L12 NiPt3 (Pm-3m); MN15-L; largest atomic spin magnetic moment 0.007 μ_B
CsNdS2 (P6_3/mmc), at p = 1 GPa; DFT (PBEsol); largest atomic spin magnetic moment 2.905 μ_B
CdF6Mo (R-3); BEEF-vdW; largest atomic spin magnetic moment 1.712 μ_B
Cl3Mo (R-3c); rSCAN; largest atomic spin magnetic moment 1.992 μ_B
Ag2CeCl6Cs (R3), at the lattice parameters of CsNa2CeCl6; DFT (PBEsol); largest atomic spin magnetic moment 0.975 μ_B
Cl3FrMn (P6_3/mmc); MGGAC (remark: not the ground state); largest atomic spin magnetic moment 4.577 μ_B
CoKO2 (P4/nmm), (001)-plane biaxial strain: -1%; LDA+U (remark: not the ground state); largest atomic spin magnetic moment 2.998 μ_B
AgFeS2 (I-4); r2SCAN+rVV10; largest atomic spin magnetic moment 3.452 μ_B
Br6VZr (P-31m), at p = 3 GPa; LDA+U; largest atomic spin magnetic moment 2.495 μ_B
GdNaSe2 (R-3m), (0001)-plane biaxial strain: -2.4%; HSE06 hybrid DFT; largest atomic spin magnetic moment 7.033 μ_B; strain energy E_s 9.656 meV/atom; average in-plane stress (tensile positive) -2.528 GPa
ilmenite NiO3Ti, +4.5% uniaxial deformation along [1-100]; r2SCAN+rVV10 (remark: not the ground state); largest atomic spin magnetic moment 1.655 μ_B; strain energy E_s 14.78 meV/atom; uniaxial stress (tension positive) 10.63 GPa [experiment: unstrained NiO3Ti (R-3): ordered moment 2.25 μB (powder, for Ni, neutron diffraction)]
RbCrS2 (R3m), +2% biaxial strain in the (10-10) plane, other dimensions held; DFT-LDA; largest atomic spin magnetic moment 2.874 μ_B; strain energy E_s 7.987 meV/atom; average in-plane stress (tensile positive) 3.079 GPa